Simulation summary

We ran DFT (r2SCAN) on LiBPbO4 (space group #82) (on the lattice of LiBGeO4) (remark: without LO-TO splitting) and found that its highest Γ-point phonon frequency is 1009 cm-1. We ran DFT-PBE on tetragonal AgGaS2 (+3% biaxial strain in the (001) plane, other dimensions held) (remark: without LO-TO splitting) and found that its highest Γ-point phonon frequency is 316 cm-1. In experiments on unstrained AgGaS2 (I-42d), the highest zone-centre phonon is 368.3 cm⁻¹ (E(TO) mode). When CaCdI4 (space group #10) is calculated with PET-OMat-S+D3(BJ) (machine-learned potential) (remark: without LO-TO splitting), the highest Γ-point phonon frequency is 202 cm-1. When InGa2Al2As5 (space group R3m) is calculated with PET-MAD-S 1.6 (machine-learned potential) (remark: without LO-TO splitting), the highest Γ-point phonon frequency is 383 cm-1. When Hg3Se2Te (space group Imm2) is calculated with Stillinger-Weber (force field) (remark: without LO-TO splitting), the highest Γ-point phonon frequency is 211 cm-1. When TiS2 (space group #164) (on the lattice of TiSe2) is calculated with PBE+D3(BJ) (remark: without LO-TO splitting), the highest Γ-point phonon frequency is 338 cm-1. When ZrS2 (space group #164) is calculated with r2SCAN+rVV10 (remark: without LO-TO splitting), the highest Γ-point phonon frequency is 328 cm-1. Experimentally, ZrS2 (P-3m1) has a highest zone-centre phonon of 334 cm⁻¹ (1T trigonal, 300 K, micro-Raman spectroscopy). When Ni4GeSi3 (space group R3) is calculated with PET-OMat-S (machine-learned potential) (remark: without LO-TO splitting), the highest Γ-point phonon frequency is 358 cm-1. We ran DFT-PBE on K2CdSiSe4 (space group #82) (remark: without LO-TO splitting) and found that its highest Γ-point phonon frequency is 393 cm-1. We ran SevenNet-l3i5 (machine-learned potential) on Zn2SSe (space group #115) (remark: without LO-TO splitting) and found that its highest Γ-point phonon frequency is 267 cm-1. We ran rev-vdW-DF2 on Pb2SeTe (space group #115) (remark: without LO-TO splitting) and found that its highest Γ-point phonon frequency is 116 cm-1. We ran DFT (LDA) on a nanosheet of Ga2SeTe2 (on the lattice of Sb2SeTe2) (remark: without LO-TO splitting) and found that its highest Γ-point phonon frequency is 179 cm-1. We ran DFT-PBEsol on TaNbTe8 (space group #89) (remark: without LO-TO splitting) and found that its highest Γ-point phonon frequency is 220 cm-1. When ScAlN2 (space group #12) (-3% uniaxial strain along [001], other dimensions held) is calculated with DFT-PBEsol (remark: without LO-TO splitting), the highest Γ-point phonon frequency is 740 cm-1. We ran SevenNet-0 (machine-learned potential) on Sc2Al2C2Sn (space group #160) (remark: without LO-TO splitting) and found that its highest Γ-point phonon frequency is 641 cm-1. We ran PET-OMat-S (machine-learned potential) on HfZr2TiO8 (space group C222) (+0.8% uniaxial strain along [001]) (remark: without LO-TO splitting) and found that its highest Γ-point phonon frequency is 788 cm-1.